{"compound": "PtAg3", "space_group": "Pm-3m, No. 221", "system": "under biaxial strain of +0.75% in the (001) plane", "method": "EAM (force field)", "remark": "without LO-TO splitting", "highest zone-center phonon frequency [cm⁻¹]": 192}
{"compound": "NiGeSe2", "space_group": "P4mm, No. 99", "system": "using the PbGeSe2 cell parameters", "method": "HSEsol", "calculated band gap [eV]": 0.00}
{"compound": "wurtzite GaP", "space_group": "P63mc", "method": "DFT (PBE)", "volume [Å³ per atom]": 21.0, "measured": "GaP (F-43m): volume 20.24 Å³/atom (diffraction)"}
{"compound": "chalcopyrite MgSiN2", "system": "uniaxial strain ε = +0.8% along [001]", "method": "DFT (PBE)", "lattice constant a [Å]": 4.614, "lattice constant c [Å]": 8.146, "density [g/cm³]": 3.079, "mean distance to the nearest neighbour [Å]": 1.851, "shortest distance from N to its first shell of neighbours [Å]": 1.765, "longest distance from N to its first shell of neighbours [Å]": 1.765, "measured": "unstrained MgSiN2 (Pna21): density 3.12 g/cm³ (X-ray density, X-ray powder diffraction)"}
{"compound": "ScTiC2", "space_group": "R-3m, No. 166", "system": "uniaxial strain ε = -2% along [0001]", "method": "SevenNet-l3i5 (machine-learned potential)", "volume [Å³ per atom]": 11.2}
{"compound": "PtTe2", "system": "isolated sheet, uniaxial ε = +0.75% along the shortest lattice translation", "method": "PET-MAD-S 1.6 (machine-learned potential)", "energy relative to the unstrained cell [meV/atom]": 0.407, "uniaxial stress, positive in tension [N/m]": 0.369}
{"compound": "Pt2NiCu9", "space_group": "P4/mmm", "method": "SevenNet-0 (machine-learned potential)", "volume [Å³ per atom]": 12.4}
{"compound": "Cu2CdSnO4", "space_group": "P-3m1", "system": "-0.5% biaxial strain in the (10-10) plane", "method": "DFT (PBEsol)", "lattice constant c [Å]": 11.43, "density [g/cm³]": 6.080, "mean distance to the nearest neighbour [Å]": 1.895, "shortest distance from Cd to its first shell of neighbours [Å]": 2.262, "longest distance from Cd to its first shell of neighbours [Å]": 2.271, "strain normal to the (10-10) plane [%]": 0.607}
{"compound": "GaVO4", "space_group": "Cmmm", "method": "GW (G0W0 from PBE)", "calculated smallest direct gap [eV]": 1.570}
{"compound": "L12 Fe3Pt", "space_group": "Pm-3m, No. 221", "system": "under 6 GPa", "method": "RPBE", "density of states within about 0.2 eV of the Fermi level [states/eV per atom]": 1.057, "spin polarisation near the Fermi level [%]": -68.51, "largest spin moment on one atom [μB]": 2.724, "measured": "Fe3Pt (Pm-3m) at ambient pressure: ordered moment 2.7 μB (for Fe)"}
{"compound": "cubic perovskite NaSbO3", "method": "DFT (LDA)", "remark": "doubtful", "volume [Å³ per atom]": 11.7, "measured": "NaSbO3 (R-3): volume 12.92 Å³/atom (diffraction)"}
{"compound": "ordered Ga0.5Al0.5", "space_group": "C2/m, No. 12", "method": "DFT (PBEsol)", "remark": "doubtful: the k-mesh, or the interpolation on it, may be too coarse", "density of states within about 0.2 eV of the Fermi level [states/eV per atom]": 0.387}
{"compound": "SnSi2Ge3", "space_group": "C222", "system": "+1% biaxial strain in the (001) plane", "method": "DFT (PBEsol)", "volume [Å³ per atom]": 23.8}
{"compound": "ordered TiSi0.5Ge0.5", "space_group": "Pmmm, No. 47", "system": "under biaxial strain of +3% in the (001) plane", "method": "DFT (PBE)", "lattice constant a [Å]": 3.776, "lattice constant b [Å]": 3.905, "lattice constant c [Å]": 4.243, "density [g/cm³]": 5.214, "mean distance to the nearest neighbour [Å]": 2.716, "shortest distance from Ti to its first shell of neighbours [Å]": 2.716}
{"compound": "L12 Cu3Ag", "space_group": "Pm-3m", "system": "-2% biaxial strain in the (001) plane", "method": "TPSS", "volume [Å³ per atom]": 12.7}
{"compound": "HfV2WN2", "space_group": "P4mm, No. 99", "method": "DFT (PBE)", "density of states within about 0.2 eV of the Fermi level [states/eV per atom]": 0.539}